Computed values

formula; symmetry; expt.; theory; remark; result
BeCu2GeTe4; I-4; -; r²SCAN+rVV10 and r²SCAN; signs depend on the cell's orientation; "piezoelectric charge coefficient d14 2.3 pC/N; piezoelectric charge coefficient d15 -1.6 pC/N; piezoelectric charge coefficient d31 -0.4 pC/N; piezoelectric charge coefficient d36 1.2 pC/N"
BaCaMgAs2 (barium calcium magnesium arsenide); Cmc21; -; r²SCAN+rVV10 and r²SCAN; signs depend on the cell's orientation; "piezoelectric charge coefficient d15 2.6 pC/N; piezoelectric charge coefficient d24 9.3 pC/N; piezoelectric charge coefficient d31 -2.0 pC/N; piezoelectric charge coefficient d32 10.8 pC/N; piezoelectric charge coefficient d33 -13.1 pC/N"
lisiguangite (PtCuBiS3); -; -; r2SCAN; signs depend on the cell's orientation; "piezoelectric charge coefficient d14 -9.3 pC/N; piezoelectric charge coefficient d25 2.7 pC/N; piezoelectric charge coefficient d36 1.7 pC/N"
6H-SiC; P63mc; -; r2SCAN; signs depend on the cell's orientation; "piezoelectric charge coefficient d15 -0.1 pC/N; piezoelectric charge coefficient d31 0.0 pC/N; piezoelectric charge coefficient d33 -0.1 pC/N"
NiCoMnF6 (nickel cobalt manganese fluoride); P42nm; -; r²SCAN+U and HSE06; signs depend on the cell's orientation; "piezoelectric charge coefficient d15 -0.4 pC/N; piezoelectric charge coefficient d31 -0.1 pC/N; piezoelectric charge coefficient d33 0.1 pC/N"
santite (KB5O6(OH)4·2H2O); -; -; r²SCAN+rVV10 and r²SCAN; signs depend on the cell's orientation; "piezoelectric charge coefficient d15 -1.4 pC/N; piezoelectric charge coefficient d24 -7.6 pC/N; piezoelectric charge coefficient d31 -0.5 pC/N; piezoelectric charge coefficient d32 -5.1 pC/N; piezoelectric charge coefficient d33 6.1 pC/N"
ZnO (zinc oxide); R3m; -; r2SCAN; signs depend on the cell's orientation; "piezoelectric charge coefficient d15 -12.9 pC/N; piezoelectric charge coefficient d22 1.7 pC/N; piezoelectric charge coefficient d31 -5.0 pC/N; piezoelectric charge coefficient d33 10.0 pC/N"
VO2 (vanadium oxide); P1; -; r²SCAN+U and HSE06; signs depend on the cell's orientation; "piezoelectric charge coefficient d21 1.0 pC/N; piezoelectric charge coefficient d22 -2.5 pC/N; piezoelectric charge coefficient d23 3.3 pC/N; piezoelectric charge coefficient d24 0.6 pC/N; piezoelectric charge coefficient d25 1.5 pC/N; piezoelectric charge coefficient d26 -9.6 pC/N"
SnAg2BaTeS3; P1; -; r²SCAN+rVV10 and r²SCAN; signs depend on the cell's orientation; "piezoelectric charge coefficient d31 7.5 pC/N; piezoelectric charge coefficient d32 -8.5 pC/N; piezoelectric charge coefficient d33 13.7 pC/N; piezoelectric charge coefficient d34 -4.7 pC/N; piezoelectric charge coefficient d35 23.7 pC/N; piezoelectric charge coefficient d36 38.3 pC/N"
orthorhombic ZnCu2SiS4; -; -; r2SCAN; signs depend on the cell's orientation; "piezoelectric charge coefficient d15 -1.6 pC/N; piezoelectric charge coefficient d24 -1.8 pC/N; piezoelectric charge coefficient d31 -0.8 pC/N; piezoelectric charge coefficient d32 -1.2 pC/N; piezoelectric charge coefficient d33 1.8 pC/N"
LaFeIrO6; P312; -; r²SCAN+U and HSE06; signs depend on the cell's orientation; "piezoelectric charge coefficient d14 -11.7 pC/N; piezoelectric charge coefficient d22 -1.7 pC/N"
ZnCu2SiTeSe3; Cm; -; r2SCAN; signs depend on the cell's orientation; "piezoelectric charge coefficient d11 0.1 pC/N; piezoelectric charge coefficient d12 0.2 pC/N; piezoelectric charge coefficient d13 -0.6 pC/N; piezoelectric charge coefficient d15 -0.3 pC/N; piezoelectric charge coefficient d24 0.7 pC/N; piezoelectric charge coefficient d26 -0.4 pC/N"
BeCN2; Cm; -; r²SCAN+rVV10 and r²SCAN; signs depend on the cell's orientation; "piezoelectric charge coefficient d31 -1.4 pC/N; piezoelectric charge coefficient d32 -0.6 pC/N; piezoelectric charge coefficient d33 0.5 pC/N; piezoelectric charge coefficient d35 0.4 pC/N"
CuEr3SiS7; P63; -; r2SCAN; signs depend on the cell's orientation; "piezoelectric charge coefficient d14 -2.0 pC/N; piezoelectric charge coefficient d15 -7.7 pC/N; piezoelectric charge coefficient d31 -16.8 pC/N; piezoelectric charge coefficient d33 46.4 pC/N"
BaSrTeSe; R3m; -; r²SCAN+rVV10 and r²SCAN; signs depend on the cell's orientation; "piezoelectric charge coefficient d15 0.9 pC/N; piezoelectric charge coefficient d22 -0.7 pC/N; piezoelectric charge coefficient d31 0.9 pC/N; piezoelectric charge coefficient d33 -1.0 pC/N"
fresnoite (TiBa2Si2O8); -; piezoelectric coefficient d15 = 28 pC/N (fresnoite, tetragonal, single crystal), piezoelectric coefficient d31 = 5.1 pC/N (fresnoite, tetragonal, single crystal), piezoelectric coefficient d33 = 4 pC/N (roughly, by the IEEE standard method, on a single crystal); r2SCAN; signs depend on the cell's orientation; "piezoelectric charge coefficient d15 43.9 pC/N; piezoelectric charge coefficient d31 -1.0 pC/N; piezoelectric charge coefficient d33 7.5 pC/N"
Sr2YAlS5 (strontium yttrium aluminum sulfide); Cmc21; -; r2SCAN; signs depend on the cell's orientation; "piezoelectric charge coefficient d15 2.9 pC/N; piezoelectric charge coefficient d24 2.3 pC/N; piezoelectric charge coefficient d31 -0.5 pC/N; piezoelectric charge coefficient d32 5.2 pC/N; piezoelectric charge coefficient d33 -2.7 pC/N"
Bi2Te2S; R3m; -; r²SCAN+rVV10 and r²SCAN; signs depend on the cell's orientation; "piezoelectric charge coefficient d15 -50.8 pC/N; piezoelectric charge coefficient d22 19.6 pC/N; piezoelectric charge coefficient d31 1.1 pC/N; piezoelectric charge coefficient d33 -21.9 pC/N"
SrCa2Te3O9; P21; -; r2SCAN; signs depend on the cell's orientation; "piezoelectric charge coefficient d14 2.2 pC/N; piezoelectric charge coefficient d16 -5.6 pC/N; piezoelectric charge coefficient d21 -5.7 pC/N; piezoelectric charge coefficient d22 2.3 pC/N; piezoelectric charge coefficient d23 0.2 pC/N; piezoelectric charge coefficient d25 2.2 pC/N"
NH4BAsO4F; Cc; -; r²SCAN+rVV10 and r²SCAN; signs depend on the cell's orientation; "piezoelectric charge coefficient d31 0.5 pC/N; piezoelectric charge coefficient d32 -0.6 pC/N; piezoelectric charge coefficient d33 3.5 pC/N; piezoelectric charge coefficient d35 1.8 pC/N"
ErTlP2Se6; P21; -; r²SCAN+rVV10 and r²SCAN; signs depend on the cell's orientation; "piezoelectric charge coefficient d14 4.2 pC/N; piezoelectric charge coefficient d16 -4.2 pC/N; piezoelectric charge coefficient d21 -0.9 pC/N; piezoelectric charge coefficient d22 -2.3 pC/N; piezoelectric charge coefficient d23 0.4 pC/N; piezoelectric charge coefficient d25 7.6 pC/N"
MgCdO2 (magnesium cadmium oxide); I-42d; -; r2SCAN; signs depend on the cell's orientation; "piezoelectric charge coefficient d14 14.6 pC/N; piezoelectric charge coefficient d36 17.2 pC/N"
Ga2BaO3S; Imm2; -; r2SCAN; signs depend on the cell's orientation; "piezoelectric charge coefficient d15 -0.2 pC/N; piezoelectric charge coefficient d24 -4.7 pC/N; piezoelectric charge coefficient d31 -3.2 pC/N; piezoelectric charge coefficient d32 -1.0 pC/N; piezoelectric charge coefficient d33 3.3 pC/N"
chalcopyrite Ga2SbAs; -; -; r²SCAN+rVV10 and r²SCAN; signs depend on the cell's orientation; "piezoelectric charge coefficient d14 4.5 pC/N; piezoelectric charge coefficient d36 4.5 pC/N"
Mg2ScWO6 (magnesium scandium tungsten oxide); P1; -; r²SCAN+U and HSE06; signs depend on the cell's orientation; "piezoelectric charge coefficient d21 -2.5 pC/N; piezoelectric charge coefficient d22 2.4 pC/N; piezoelectric charge coefficient d23 -0.1 pC/N; piezoelectric charge coefficient d24 2.5 pC/N; piezoelectric charge coefficient d25 -2.5 pC/N; piezoelectric charge coefficient d26 1.5 pC/N"
K3O3N; I4cm; -; r2SCAN; signs depend on the cell's orientation; "piezoelectric charge coefficient d15 2.8 pC/N; piezoelectric charge coefficient d31 -3.4 pC/N; piezoelectric charge coefficient d33 5.8 pC/N"
GeSiO4; I-4; -; r2SCAN; signs depend on the cell's orientation; "piezoelectric charge coefficient d14 3.3 pC/N; piezoelectric charge coefficient d15 -0.3 pC/N; piezoelectric charge coefficient d31 -1.1 pC/N; piezoelectric charge coefficient d36 13.1 pC/N"
CuSc5S8 (copper scandium sulfide); F-43m; -; r2SCAN; signs depend on the cell's orientation; piezoelectric charge coefficient d14 2.1 pC/N
Y3Au3Sb4; I-43d; -; r2SCAN; signs depend on the cell's orientation; piezoelectric charge coefficient d14 -21.7 pC/N
MgSiAsP; Cc; -; r2SCAN; signs depend on the cell's orientation; "piezoelectric charge coefficient d11 0.1 pC/N; piezoelectric charge coefficient d12 -0.5 pC/N; piezoelectric charge coefficient d13 0.3 pC/N; piezoelectric charge coefficient d15 -2.3 pC/N; piezoelectric charge coefficient d24 2.4 pC/N; piezoelectric charge coefficient d26 0.8 pC/N"
CaLaAl3O7 (calcium lanthanum aluminum oxide); P21; -; r2SCAN; signs depend on the cell's orientation; "piezoelectric charge coefficient d34 0.7 pC/N; piezoelectric charge coefficient d36 -20.8 pC/N"
rhombohedral perovskite AlBiO3; -; piezoelectric coefficient d33 = 28 pC/N (rhombohedral, ceramic, made under high pressure); r2SCAN; signs depend on the cell's orientation; "piezoelectric charge coefficient d15 124 pC/N; piezoelectric charge coefficient d22 30.3 pC/N; piezoelectric charge coefficient d31 4.6 pC/N; piezoelectric charge coefficient d33 17.7 pC/N"